At the PBEsol0 level, tetragonal Ba3ZrTi2O9 in No. 123 shows a computed band gap of 3.95 eV.
According to PBE, cubic MgCu4Sn in No. 216 (uniaxially strained by +1.5% along [110]) has a volume of 14.9 Å³ per atom.
According to LDA, hexagonal MgSnSeTe in No. 187 has a volume of 34.6 Å³ per atom.
At the MACE-MPA-0+D3(BJ) (machine-learned potential) level, tetragonal KScTi2O6 in No. 123 shows a volume of 11.3 Å³ per atom.
At the LDA level, cubic CdGa2S4 (cadmium gallium sulfide) in No. 227 (constrained to the CdAl2S4 lattice) shows a mean electron effective mass of 0.53 electron masses. Experimentally, unstrained CdGa2S4 (I-4) has an electron mass of 0.19 m_e (single crystal, in the basal plane, 10 K, analysis of measured exciton spectra).
According to PBEsol, rhombohedral Al2PSb in No. 160 (ε_biax = +1% in the (0001) plane) has a strain normal to the (0001) plane of -0.541 %.
At the vdW-DF-cx level, hexagonal Be5Zn in No. 191 (remark: doubtful: the result may have an error that comes from the set-up or the analysis) shows a lowest optical phonon at the zone centre (negative if imaginary) of 463.3 cm⁻¹.
According to LDA, orthorhombic TaWRu in No. 38 (remark: doubtful: it includes the strain energy of another functional's geometry) has a formation energy of -0.02 eV per atom.